DFT results

[PET-OMat-S (machine-learned potential)] CsSbTe2 [R3m]: shear modulus (Hill average) = 11.17 GPa, Young's modulus (Hill average) = 28.73 GPa, elastic constant C11 = 33.10 GPa, elastic constant C12 = 12.76 GPa, elastic constant C13 = 17.57 GPa, elastic constant C33 = 42.46 GPa
[hybrid DFT (HSE06)] Au₅Rh₃ [I4̄m2]: density of states within about 0.2 eV of the Fermi level = 0.554 states/eV per atom
[HSE06+D3(BJ)] Ta₃TeSe₅ [Cm]: theoretical band gap = 0.0 eV
[hybrid DFT (HSE06)] Nb₂CdCa₃O₉ [P3̄m1]: electron effective mass = 0.73 m_e
[HSE06+D3] 3R-MoSe2 [R3m], +2% uniaxial strain along [0001]: volume = 21 Å³/atom
[DFT (LDA)] C₆FI₂N₃O₆ [C2]: hole mass (harmonic mean over directions) = 3.281 m_e
[PET-OMat-S (machine-learned potential)] CuScSnSe4 [Imma]: shear modulus (Hill average) = 23.87 GPa, Young's modulus (Hill average) = 63.00 GPa, Poisson's ratio (Hill average) = 0.320, longitudinal speed of sound in a polycrystal = 4.122 km/s, transverse speed of sound in a polycrystal = 2.122 km/s, elastic Debye temperature = 244.2 K
[SOGGA11] Ni3Sn-type InTi₃: volume = 19 Å³/atom
[DFT (r2SCAN)] MgCdS2 [P3m1], -1% biaxial strain in the (10-10) plane: electron effective mass = 0.22 m_e
[HSEsol] BiTi₂Sb₃ [Fmm2], +1% biaxial strain in the (001) plane: theoretical band gap = 0.0 eV
[BEEF-vdW] IrCo4Ni2 [R3m], -3% biaxial strain in the (0001) plane: density of states within about 0.2 eV of the Fermi level = 1.109 states/eV per atom, spin polarisation near the Fermi level = -51.90 %, largest spin moment on one atom = 1.705 μB
[hybrid DFT (HSE06)] Bi₂ZrNb₃P₂ [P3m1]: density of states within about 0.2 eV of the Fermi level = 0.438 states/eV per atom
[DFT-PBEsol] TaNb9 [P4/mmm], -1% biaxial strain in the (001) plane (remark: doubtful: the k-mesh, or the interpolation on it, may be too coarse): density of states within about 0.2 eV of the Fermi level = 1.484 states/eV per atom
[DFT (LDA)] tetragonal IrTi, +0.8% uniaxial strain along [110]: volume = 14 Å³/atom [lab value: unstrained IrTi (P4/mmm): volume 14.74 Å³/atom (diffraction)]
[DFT (LDA)] V2CrMo [P4/mmm]: bulk modulus = 255 GPa
[DFT-PBEsol] Hf₂LaKO₆ [Amm2], at 2.5 GPa: lattice constant a = 8.189 Å, lattice constant b = 5.718 Å, lattice constant c = 5.734 Å, density = 7.804 g/cm³, mean distance to the nearest neighbour = 2.171 Å, shortest distance from K to its first shell of neighbours = 2.842 Å